Benchmark for C15 LaRh2

Band gap. In the lab it is 0 eV (a metal, no gap). Calculations give 0.00 eV with LDA, 0.00 eV with r²SCAN, 0.00 eV with HSE06, 0.00 eV with PBEsol+SOC, 0.00 eV with vdW-DF3-opt1, 0.00 eV with GGA-PBEsol, 0.00 eV with r²SCAN+SOC, 0.00 eV with r²SCAN+rVV10, 0.00 eV with rVV10, 0.00 eV with PBEsol+DMFT and 0.00 eV with GGA-PBE.

Lattice constant a. In the lab it is 7.64 Å (C15 Cu2Mg type) and 7.646 Å (C15, X-ray diffraction). Calculations give 7.517 Å with LDA, 7.698 Å with GGA-PBE, 7.651 Å with r²SCAN, 7.944 Å with vdW-DF2, 7.624 Å with r²SCAN+D4, 7.621 Å with PBE0, 7.76 Å with B3LYP, 7.547 Å with HSEsol, 7.742 Å with revPBE, 7.776 Å with rVV10, 7.609 Å with r²SCAN+D3, 7.852 Å with BLYP, 7.579 Å with GGA-PBEsol and 7.619 Å with HSE06.

Volume. Experiment gives 18.63 Å³/atom (diffraction) and 18.49 Å³/atom (diffraction). Calculations give 17.5 Å³/atom with HSE06+D3, 18.43 Å³/atom with HSE06, 18.28 Å³/atom with r²SCAN0, 17.7 Å³/atom with LDA, 18.66 Å³/atom with r²SCAN, 20.17 Å³/atom with BLYP, 18.45 Å³/atom with SCAN, 18.14 Å³/atom with GGA-PBEsol, 18.44 Å³/atom with PBE0, 18.07 Å³/atom with AM05, 18.71 Å³/atom with PET-OMATPES (a learned potential that was trained on r²SCAN), at its own relaxed structure and not DFT's, 18.45 Å³/atom with vdW-DF3-opt1, 19.01 Å³/atom with GGA-PBE and 20.89 Å³/atom with vdW-DF2.